Computed values

LiGaS2 (lithium gallium sulfide) [P-3m1], -1.5% biaxial strain parallel to (0001); PET-OMAD-S+D3(BJ) (machine-learned potential); average volume per atom 15.1 Å³ per atom [observed: unstrained LiGaS2 (Pna21): volume 20.01 Å³/atom (diffraction)]
intermetallic Ag5In4Sn [Cm], +2% biaxial strain parallel to (010); DFT-r2SCAN; average volume per atom 22.1 Å³ per atom